Formula, Symmetry, System, Functional, Remark, Result, measured
LiSrBO3, P21/c, -, vdW-DF-cx, -, formation energy -2.7 eV per atom, -
rock salt CsF, -, -, MS2, -, elastic constant C33 46.5 GPa; elastic constant C44 7.7 GPa; elastic constant C66 7.7 GPa, "C44 8 GPa (rocksalt, 298 K, room-temperature data)"
alpha-O8W2Zr, -, -, r²SCANh, -, elastic constant C33 159 GPa; elastic constant C44 28.4 GPa; elastic constant C66 28.4 GPa, "C44 29.4 GPa (0 K, resonant ultrasound)"
chalcopyrite CuInSe2, -, -, BLYP, -, volume 27 Å³ per atom, volume 24.26 Å³/atom (diffraction)
monoclinic Ca3O9Si2Zr, "P21/c, #14", -, revPBE, -, lattice constant a 7.492 Å; lattice constant b 10.392 Å; lattice constant c 10.598 Å; cell angle β 91.28 degrees, -
BaHo2CuO5, Pnma, -, HSEsol, 4f levels left out, theoretical least direct gap 3.69 eV, -
hexagonal GdRu2 intermetallic, "P63/mmc, #194", -, r2SCAN, -, spin moment of Gd 7.18 μB; spin moment of Ru 0.66 μB, -
rhombohedral Al3H6KO14S2, "R-3m, #166", -, HSEsol, -, lattice constant a 6.947 Å; lattice constant c 17.091 Å, "a = 6.982, c = 17.32 Å (alunite)"
Ni2Si, Pnma, -, AM05, -, elastic constant C33 367 GPa; elastic constant C44 67.9 GPa; elastic constant C66 76.7 GPa, -
rhombohedral lutetium iron oxide LuFe2O4, "R-3m, #166", -, LAK, -, formation energy -2.4 eV per atom, -
B20 OsSi, -, single point on the r2SCAN geometry, r²SCANh, -, theoretical band gap 1.1 eV, band gap 0.34 eV (direct)
monoclinic barium strontium titanium oxide Ba3Sr2Ti5O15, "C2/m, #12", -, HSE06, -, formation energy -3.2 eV per atom, -
alpha-MnAs, P63/mmc, -, r²SCAN0, -, net magnetic moment 2.0 μB per atom, "saturation moment per atom 1.7 μB (NiAs type, extrapolated to 0 K, magnetization)"
BaY2ZnO5, Pnma, -, PBE+D3, -, static dielectric constant 21, "static permittivity 15.4 (ceramic, microwave frequency)"
orthorhombic thulium iron oxide TmFeO3, "Pnma, #62", -, r²SCAN+U, in its own antiferromagnetic order; 4f moments left out, net magnetic moment 0.0 μB per atom, -
orthorhombic samarium bismuth tungsten oxide SmBiW2O9, "Pnma, #62", -, r2SCAN, -, lattice constant a 32.483 Å; lattice constant b 5.675 Å; lattice constant c 4.001 Å, "a = 32.38, b = 5.664, c = 3.996 Å (293 K, diffraction, on the paper's own axes)"
monoclinic zirconium selenide ZrSe3, "P21/m, #11", -, rVV10, -, formation energy -1.0 eV per atom, -
tetragonal STl, "I4/mcm, #140", structure relaxed with r2SCAN+rVV10, B3LYP, -, theoretical band gap 1.5 eV, band gap 0.9 eV
monoclinic AsK3S11Ta2, "Cc, #9", single point on the r2SCAN geometry, DD-r²SCANH with spin-orbit coupling, -, theoretical band gap 3.4 eV, "optical gap 2.21 eV (powder, electronic absorption spectroscopy)"
orthorhombic ClFeO, "Pmmn, #59", cell and atomic positions from r²SCAN+U+rVV10, PBEsol with its own U and V, -, spin moment of Fe 3.82 μB, -
cubic BN, "F-43m, #216", -, RPBE, -, bulk modulus 359 GPa, bulk modulus 400 GPa (cubic)
alpha-ClCs, -, -, rev-vdW-DF2, -, TO phonon at Γ 100 cm⁻¹, zone-centre TO phonon 101 cm⁻¹ (table mostly at 300 K)
pyrite FeS2, "Pa-3, #205", -, revTPSS, -, formation energy -0.5 eV per atom, "formation enthalpy -178.2 kJ/mol, or -0.6156 eV/atom (pyrite, 298 K)"
tetragonal potassium sodium tin selenide K3NaSn3Se8, "P4/nbm, #125", -, RPBE, -, theoretical least direct gap 1.56 eV, -
NaCl-type BrNa, -, -, PBEsol, -, elastic constant C33 45.5 GPa; elastic constant C44 9.3 GPa; elastic constant C66 9.3 GPa, "C44 9.7 GPa (rock-salt, single crystal, 293 K)"
Ag2In2GeSe6, Cc, -, r2SCAN, -, volume 27 Å³ per atom, volume 25.76 Å³/atom (diffraction)
orthorhombic GaLaO3, -, single point on the r2SCAN geometry, B3LYP, -, theoretical least direct gap 5.78 eV, band gap 4.4 eV
orthorhombic calcium tin oxide CaSnO3, "Pnma, #62", -, B3LYP, -, elastic constant C33 261 GPa; elastic constant C44 78.6 GPa; elastic constant C66 95.3 GPa, -
hexagonal K2O9Si4, "P63/m, #176", -, PBE, -, volume 12 Å³ per atom, volume 12.00 Å³/atom (diffraction)
rhombohedral O4SiZn2, "R-3, #148", -, r²SCAN+D3, -, formation energy -2.3 eV per atom, "formation enthalpy -1636.5 kJ/mol (willemite, 298 K)"
Mn3O4, I41/amd, -, PBEsol, -, highest phonon at Γ with LO-TO splitting 619 cm⁻¹, -
wurtzite ZnO, P63mc, -, rev-vdW-DF2, -, volume 12 Å³ per atom, "volume 11.90 Å³/atom (293 K, diffraction)"